1. Co2V2O7 (Fdd2), transition: Néel: r2SCAN+U fit to orders paramagnetic Curie temperature θ$_{p}$ by total-energy mapping of magnetic orders 23 K
2. YGeRuO6 (P-31c), transition: Néel: r2SCAN fit to orders paramagnetic Curie temperature θ$_{p}$ by total-energy mapping of magnetic orders -182 K
3. wurtzite MnO, transition: Néel: r2SCAN fit to orders paramagnetic Curie temperature θ$_{p}$ by total-energy mapping of magnetic orders -1503 K [experiment: MnO (fcc, Fm-3m): Curie-Weiss temperature = -610 K]
4. rhombohedral magnesium iron oxide (MgFe$_{2}$O$_{4}$) (R-3m, No. 166), transition: Néel: r2SCAN fit to orders paramagnetic Curie temperature θ$_{p}$ by total-energy mapping of magnetic orders -1657 K
5. orthorhombic iron molybdenum oxide (Fe$_{2}$Mo$_{2}$O$_{9}$) (Cmc2$_{1}$, No. 36), transition: Néel: r2SCAN+U fit to orders paramagnetic Curie temperature θ$_{p}$ by total-energy mapping of magnetic orders -1009 K
6. Ca2TiReO6 (P21/c), transition: Néel: r2SCAN fit to orders paramagnetic Curie temperature θ$_{p}$ by total-energy mapping of magnetic orders -645 K
7. alpha-Mn$_{3}$O$_{4}$, transition: Néel: r2SCAN+U fit to orders paramagnetic Curie temperature θ$_{p}$ by total-energy mapping of magnetic orders -231 K [experiment: Curie-Weiss temperature = -663 K (fitted between 500 and 600 K, from the magnetic susceptibility, on a polycrystal)]
8. α-quartz-type FePO$_{4}$ (P3$_{1}$21, No. 152), transition: Néel: r2SCAN+U fit to orders paramagnetic Curie temperature θ$_{p}$ by total-energy mapping of magnetic orders -79 K [experiment: Curie-Weiss temperature = -60 K (trigonal)]
9. cubic barium nickel iridium oxide (Ba$_{2}$NiIrO$_{6}$) (Fm-3m, No. 225), transition: Néel: r2SCAN+U fit to orders paramagnetic Curie temperature θ$_{p}$ by total-energy mapping of magnetic orders 54 K
10. rhombohedral scandium vanadium oxide (Sc$_{3}$VO$_{6}$) (R-3, No. 148): r2SCAN+U fit to orders paramagnetic Curie temperature θ$_{p}$ by total-energy mapping of magnetic orders 2 K, mean-field estimate of the Curie point from J$_{ij}$ fitted to spin-configuration energies 2.0 K
11. monoclinic nickel iron oxide (Ni$_{7}$Fe$_{10}$O$_{24}$) (C2/m, No. 12), transition: Curie: r2SCAN fit to orders paramagnetic Curie temperature θ$_{p}$ by total-energy mapping of magnetic orders -1181 K